{"formula": "SnWO5", "sg": "I4mm", "xc": "MACE-MPA-0 (machine-learned potential)", "remark": "without LO-TO splitting", "highest-frequency Γ mode without LO–TO splitting [cm⁻¹]": 929}
{"formula": "Sn2Ge2SeTe3", "sg": "Cm", "case": "-0.8% uniaxial strain along [001]", "xc": "PET-OMat-S (machine-learned potential)", "mean atomic volume [Å3/atom]": 29.6}
{"formula": "GaS4V", "sg": "Cmmm, orthorhombic", "xc": "DFT-LDA", "remark": "doubtful", "density of states N(E) averaged over approximately EF ± 0.2 eV [states/eV per atom]": 0.401}
{"formula": "InGaAl4P6", "sg": "C222", "case": "+1.5% uniaxial strain along [010]", "xc": "DFT (PBEsol)", "maximum first-shell In–neighbour separation r_max [angstrom]": 2.517, "mean ε_trans [%]": -0.496}
{"formula": "Al2GaPtRu2", "sg": "Cmmm, orthorhombic", "case": "external pressure of 7.5 GPa", "xc": "r2SCAN meta-GGA", "DOS at EF [states/eV per atom]": 0.195}
{"formula": "GaIn3P4", "sg": "Cm, monoclinic", "case": "+1.5% biaxial strain parallel to (001)", "xc": "PET-OMat-S (machine-learned potential)", "ΔE vs. the undeformed cell [meV atom⁻¹]": 3.904, "mean in-plane stress (negative in compression) [GPa]": 1.631}
{"formula": "AgCdO2", "sg": "R-3m", "xc": "DFT (PBEsol)", "computed E_gap [eV]": 0.00}
{"formula": "Ge2SSe", "sg": "Pmn21, orthorhombic", "case": "+1.2% biaxial strain parallel to (010)", "experiment": "unstrained Ge2SSe (alloy, Pnma): smallest direct gap 1.38 eV (polarised absorption and photoreflectance)", "xc": "GW (G₀W₀@PBE)", "computed min. direct gap [eV]": 1.523}
{"formula": "Cs2LiInCl6", "sg": "P4/mmm", "xc": "PET-OMat-S (machine-learned potential)", "polycrystalline shear modulus in the Voigt-Reuss-Hill approximation [GPa]": 10.77, "E_VRH [GPa]": 26.46, "elastic constant C11 [GPa]": 44.46, "elastic constant C12 [GPa]": 12.52, "elastic constant C13 [GPa]": 8.45, "elastic constant C33 [GPa]": 16.47}
{"formula": "AlAu6F12Ga", "sg": "R-3m, rhombohedral", "xc": "DFT (PBEsol)", "unit-cell parameter a [angstrom]": 6.452, "unit-cell edge length c [angstrom]": 23.16, "density ρ [g/cm^3]": 8.987, "mean nearest-neighbor separation [angstrom]": 2.035}
{"formula": "corundum-type Lu2S3", "experiment": "a = 6.722, c = 18.16 Å (ε, Al2O3 structure), density 6.26 g/cm³ (corundum)", "xc": "DFT (PBEsol)", "unit-cell parameter a [angstrom]": 6.668, "unit-cell edge length c [angstrom]": 18.02, "density ρ [g/cm^3]": 6.408, "mean nearest-neighbor separation [angstrom]": 2.628, "minimum first-shell coordination distance d_min of Lu [angstrom]": 2.628, "maximum first-shell Lu–neighbour separation r_max [angstrom]": 2.698}
{"formula": "wurtzite TeZn", "experiment": "TeZn (cubic ZnS type, F-43m): bulk modulus 51 GPa (mean cation polyhedral modulus, equals crystal's by symmetry)", "xc": "DFT-LDA", "B0 [GPa]": 56}
{"formula": "Mg2O3Zn", "sg": "P-3m1, trigonal", "case": "+2% [0001] uniaxial strain, lateral dimensions fixed", "xc": "DFT (PBE)", "lowest q = 0 optical phonon frequency ν_opt (minus sign if imaginary) [cm⁻¹]": 118.2}
{"formula": "AlInN6Sc4", "sg": "Cm, monoclinic", "xc": "DFT (PBEsol)", "unit-cell parameter a [angstrom]": 10.36, "lattice parameter b [angstrom]": 3.153, "unit-cell edge length c [angstrom]": 8.902, "density ρ [g/cm^3]": 5.110, "mean nearest-neighbor separation [angstrom]": 2.170, "conventional unit cell angle β [deg]": 114.9}
{"formula": "CdZnS2", "sg": "P3m1", "case": "-2.4% biaxial strain in the (10-10) plane", "xc": "PET-OMat-S (machine-learned potential)", "mean atomic volume [Å3/atom]": 22.5}
{"formula": "Ga2SeTe", "case": "nanosheet, uniaxial strain εxx = +4.5%, x ∥ shortest lattice vector", "xc": "DFT (PBEsol)", "remark": "doubtful", "VBM depth below vacuum [eV]": 5.67}